Formula  Space group  System  Functional  Remark  Result  experiment
CCoLa  #14  (010) surface, t$_{film}$ = 9.3 Å  r2SCAN meta-GGA  -  DOS near E$_F$ (about ±0.2 eV) 0.419 states/eV per atom  -
I$_6$Mg$_2$V  #12  -  DFT-LDA  -  maximum spin magnetic moment on a single atom 2.539 Bohr magnetons  -
ZrMoSe4  Cm  -  r2SCAN+D3(BJ)  doubtful: the gap is so narrow that the bands may be crossed or inverted  computed E$_g$^dir 0.275 eV  -
Au$_5$La  #191  zinc replacing gold (6-fold site), doped with 10% zinc  r2SCAN meta-GGA  -  a-axis lattice constant 5.660 angstrom; unit-cell parameter c 4.513 angstrom; mean dopant-site bond length (CN = 6) 2.724 angstrom; change in average atomic volume -1.077 %  -
BRu  #187  cobalt replacing ruthenium, site fraction 1/18  r2SCAN meta-GGA  -  ΔE$_{sub}$ 1.11 eV  -
Pd4Ge  Cmmm  neutral H interstitial, 30-atom cell, Ge-rich  OFR2  doubtful: it includes the strain energy of another functional's geometry  ΔE$_f$ -0.20 eV  -
Co$_4$FeMnNi$_8$Pd$_2$  #69  -  MACE-MPA-0 (machine-learned potential)  -  heat of formation 0.01 eV/atom  -
LaHg2  P6/mmm  (11-20) surface, 5.0 Å film  GGA-PBEsol  -  surface energy per unit area 0.93 J m⁻²  -
ordered BaIn$_{2.5}$Al$_{1.5}$  #115  -  TM  -  DOS near E$_F$ (about ±0.4 eV) 0.309 states/eV per atom  -
HfNbPtS$_6$  #156  neutral native platinum interstitial, 36-atom supercell, elemental reference states  rMS-RPBEl  doubtful: it includes the strain energy of another functional's geometry  ΔE$_f$ 1.00 eV  -
Zr<sub>2</sub>MoRh  #225  -  GGA-PBEsol  -  heat of formation -0.44 eV/atom  -
inverse trirutile O$_6$V$_2$W  -  phosphorus replacing oxygen (site 1 of 2), site fraction 1/24  GGA-PBEsol  -  DOS near E$_F$ (about ±0.4 eV) 0.528 states/eV per atom; spin polarisation near the Fermi level 37.97 %; total magnetization of the cell 7.73 Bohr magnetons; maximum spin magnetic moment on a single atom 1.118 Bohr magnetons  -
TiIrZn2  P21/m  (010) surface, 8.5 Å film  DFT-LDA  -  DOS near E$_F$ (about ±0.2 eV) 0.648 states/eV per atom  -
Bi$_2$Ir  #12  (001) surface, t$_{film}$ = 11.4 Å  vdW-DF  -  work function Φ 3.82 eV  -
Sc$_3$Si$_5$  #1  neutral silicon-site vacancy (6-fold site), 32-atom supercell, Si-rich conditions  r2SCAN+D3(BJ)  -  ΔE$_f$ 1.21 eV  -
Pb$_6$S$_2$Se$_3$Te  #164  neutral selenium-site vacancy (site 2 of 2), periodic cell with 36 atoms  HSE06 hybrid DFT  -  computed max. energy gap near E$_F$ 0.479 eV; computed energy separation between the highest filled and lowest empty states 0.479 eV  -
Ge$_2$Ni$_2$Sc  #139  (100) surface, t$_{film}$ = 5.8 Å  r2SCAN meta-GGA  -  work function Φ 4.37 eV  -
SrAu2SnS4  I222  -  r2SCAN meta-GGA  -  heat of formation -0.83 eV/atom  -
Al$_3$Ni$_2$Pt  #123  lead replacing aluminum (14-fold site), site fraction 1/12  HISS  -  DOS near E$_F$ (about ±0.4 eV) 0.257 states/eV per atom  -
ordered AlP$_{0.5}$As$_{0.25}$Sb$_{0.25}$  #156  -  GGA-PBEsol  -  C13 37.37 GPa; C33 147.8 GPa; C44 29.35 GPa; Hill-averaged Poisson ratio 0.280; Vickers hardness predicted by an empirical model 5.602 GPa; polycrystalline longitudinal sound velocity 6.064 km/s  -
YScIn2N4  P2/m  neutral In vacancy (site 1 of 2), 32-atom cell, from the pure elements  DFT-LDA  doubtful: it includes the strain energy of another functional's geometry  ΔE$_f$ 5.74 eV  -
ClSbSr$_4$Te$_2$  #139  (100) surface, t$_{film}$ = 6.5 Å  PBEsol+D3(BJ)  -  electron affinity (EA) 1.94 eV  -
MoSe$_2$Te$_2$Ti  #156  -  rev-vdW-DF2  -  DOS near E$_F$ (about ±0.4 eV) 0.441 states/eV per atom  -
Mo$_5$Nb$_5$W$_2$  #12  vanadium replacing niobium (next to 6 Mo, 6 Nb and 2 W), site fraction 1/15  r2SCAN meta-GGA  -  ΔE$_{sub}$ 0.11 eV  -
Nb$_2$O$_6$SrTa$_2$  #123  -  HSE06 hybrid DFT  -  DOS near E$_F$ (about ±0.4 eV) 0.142 states/eV per atom  -
ordered YSc$_{0.75}$In$_{0.25}$N$_2$  #10  neutral scandium-site vacancy (site 1 of 2), periodic cell with 32 atoms  GGA-PBEsol  doubtful: the moment doesn't fit the electron count, so bands are partly filled on this k-mesh  total magnetization of the cell 2.172 Bohr magnetons; maximum spin magnetic moment on a single atom 0.250 Bohr magnetons  -
ordered WSe$_{0.5}$Te$_{1.5}$  #26  two-dimensional (2D) nanosheet, 3 layers thick  TASK  -  computed E$_g$^dir 0.697 eV  -
AlTi$_5$Zn$_2$  #139  (100) surface, t$_{film}$ = 9.9 Å  r2SCAN meta-GGA  -  surface energy per unit area 1.91 J m⁻²  -
ordered Ta$_{0.5}$Nb$_{0.5}$As$_{0.5}$P$_{0.5}$  #8  -  PET-MAD-S 1.6 (machine-learned potential)  -  heat of formation -0.88 eV/atom  -
MoSTe  #59  two-dimensional (2D) nanosheet, 2 layers thick  sX-LDA  -  computed band-gap energy 1.26 eV  -
Zr2AuGe2  P4/mbm  -  r2SCAN meta-GGA  -  DOS near E$_F$ (about ±0.2 eV) 0.366 states/eV per atom  -
B$_{12}$U  #225  (001) surface, t$_{film}$ = 7.4 Å  HISS  -  computed band-gap energy 0.00 eV  bulk B12U (Fm-3m): band gap 0 eV (a metal, no gap)